First-principles data

formula & space group & system & functional & remark & result & measured \\
\hline
tetragonal PdPtFe2 & I4/mmm, No. 139 & - & PW91 & - & DOS within ~0.2 eV of EF 0.669 states/eV per atom; ⟨vF⟩ 4.209 10⁵ m/s; spin polarisation near the Fermi level -49.18 %; largest local magnetic moment (spin contribution) 2.991 μB & - \\
orthorhombic AlB5As6 & Amm2, No. 38 & - & MACE-MPA-0+D3(BJ) (machine-learned potential) & doubtful: it relaxed to a cell whose proportions differ from the given one's by over 8% & atomic volume 20.3 Å³ per atom & - \\
monoclinic Nb5HfN6 & C2/m, No. 12 & uniaxially strained by -1.2% along [100] & MACE-MPA-0 (machine-learned potential) & - & E_strain 1.064 meV atom⁻¹; σ_uniaxial (tensile > 0) -2.535 GPa & - \\
fluorite hafnium dihydride & - & - & PET-OMat-S (machine-learned potential) & - & atomic volume 8.8 Å³ per atom & HfH2 (I4/mmm): volume 8.77 Å³/atom (diffraction) \\
orthorhombic Zr2PbCaO6 & Pmm2, No. 25 & - & DFT-PBEsol & doubtful & electron band mass 0.90 m0 & - \\
WSi3O8 & Cmmm & - & DFT-PBEsol & - & ρ 6.271 g/cm^3; average nearest-neighbor distance 1.811 Å; unit cell dimension a 5.974 Å; cell parameter along the b axis 6.137 Å; lattice parameter c 5.721 Å; mean distance between the tungsten site and the 6 closest atoms 1.976 Å & - \\
hexagonal Al2W & P63/mmc, No. 194 & - & DFT-PBE & doubtful: it includes the strain energy of another functional's geometry & ΔEf 0.35 eV per atom & - \\
HfMoN2 & P4/mmm & on the lattice of HfZrN2 & DFT-r2SCAN & - & average nearest-neighbor distance 2.274 Å; mean distance between the molybdenum site and the 6 closest atoms 2.275 Å & - \\
TiGeSi2O8 & Imm2 & on the lattice of SnGeSi2O8 & DFT-PBEsol & - & electron band mass 1.34 m0 & - \\
rhombohedral TlYSSe & R3m, No. 160 & - & DFT-PBE & - & ΔEf -1.45 eV per atom & - \\
monoclinic Sn4S5Se3 & Cm, No. 8 & - & DFT-PBEsol & doubtful & hole effective mass (harmonic mean over directions) 0.788 m0 & - \\
tetragonal PtMn3N & P-4m2, No. 115 & - & DFT (LDA) & - & DOS within ~0.4 eV of EF 0.910 states/eV per atom; largest local magnetic moment (spin contribution) 2.675 μB & - \\